Simulation summary

γ-phosphorus(V) nitride | DFT (r2SCAN) | mean atomic volume: 9 Å³/atom; vs experiment: volume 9.25 Å³/atom (diffraction)
orthorhombic In2AlAs2Sb (Imm2, #44) | DFT (PBEsol) | mean atomic volume: 28 Å³/atom
cubic BaSrZr2O6 (Fm-3m, #225) | rigid-ion Morse (force field) | mean atomic volume: 15 Å³/atom
monoclinic Hf3ZrN4 (C2/m, #12) | DFT (r2SCAN) | mean atomic volume: 12 Å³/atom
Ba2BiPbO6 (C2/m) | SevenNet-l3i5 (machine-learned potential) | mean atomic volume: 17 Å³/atom
tetragonal BiCuSeO (P4/nmm, #129) | DFT (LDA) | mean atomic volume: 16 Å³/atom
cubic sodium metatantalate (Pm-3m, #221) | DFT (PBE) | mean atomic volume: 13 Å³/atom; vs experiment: volume 12.15 Å³/atom (diffraction)
monoclinic In2GaSe2S (Cm, #8) | PBE+D3(BJ) | mean atomic volume: 27 Å³/atom
monoclinic In3Ga2AlN6 (Cm, #8) | DFT (PBEsol) | mean atomic volume: 13 Å³/atom
monoclinic BiSb3Se3Te3 (Cm, #8) | PBE+D3(BJ) | mean atomic volume: 29 Å³/atom
monoclinic Zr3CN2 (P21/m, #11) | DFT (r2SCAN) | mean atomic volume: 12 Å³/atom
tetragonal CsRb3Pt2Cl12 (P-4m2, #115) | DFT (PBE) | mean atomic volume: 31 Å³/atom
BaSrHf2O6 (Cmmm) | DFT (PBE) | mean atomic volume: 14 Å³/atom
monoclinic Zn3Cd2S4Se (Cm, #8) | PET-MAD-S 1.6 (machine-learned potential) | mean atomic volume: 22 Å³/atom
rhombohedral ScInO3 (R32, #155) | DFT (r2SCAN) | mean atomic volume: 12 Å³/atom
CoNiSi2 (Pmm2) | DFT (PBE) | mean atomic volume: 11 Å³/atom
SnSi3 (P3m1) | PBE+SOC | mean atomic volume: 24 Å³/atom
orthorhombic Zn3WN4 (Pmn21, #31) | DFT (PBEsol) | mean atomic volume: 12 Å³/atom
monoclinic PbCd5Se5Te (Cm, #8) | DFT (PBE) | mean atomic volume: 33 Å³/atom
orthorhombic In3SbAs2 (Cmc21, #36) | DFT (PBEsol) | mean atomic volume: 30 Å³/atom
hexagonal SrPtAs (P63/mmc, #194) | DFT (PBE) | mean atomic volume: 24 Å³/atom
orthorhombic W3Mo2 (Fmmm, #69) | DFT (PBEsol) | mean atomic volume: 16 Å³/atom
orthorhombic V3Ga (vanadium-gallium) (Cmmm, #65) | MACE-MPA-0 (machine-learned potential) | mean atomic volume: 14 Å³/atom
tetragonal BaWO4 (barium tungsten oxide) (I41/amd, #141) | DFT (PBE) | mean atomic volume: 20 Å³/atom
cubic zirconium(III) nitride | DFT (r2SCAN) | mean atomic volume: 12 Å³/atom; vs experiment: volume 11.99 Å³/atom (diffraction)
ilmenite-type zinc metatitanate | DFT (PBEsol) | mean atomic volume: 10 Å³/atom
In2Ga2AsN3 (Fmm2) | SevenNet-0 (machine-learned potential) | mean atomic volume: 17 Å³/atom
orthorhombic In2Al2AsSb3 (Amm2, #38) | LAK | mean atomic volume: 32 Å³/atom
monoclinic ZrTiN2O (Cc, #9) | MACE-MPA-0 (machine-learned potential) | mean atomic volume: 12 Å³/atom
cuprite dicopper oxide | vdW-DF2 | mean atomic volume: 14 Å³/atom; vs experiment: volume 12.96 Å³/atom (diffraction)
tetragonal GeTiO4 (P-421m, #113) | DFT (r2SCAN) | mean atomic volume: 10 Å³/atom
orthorhombic Ti8CN3 (C222, #21) | GFN1-xTB (tight binding) | mean atomic volume: 12 Å³/atom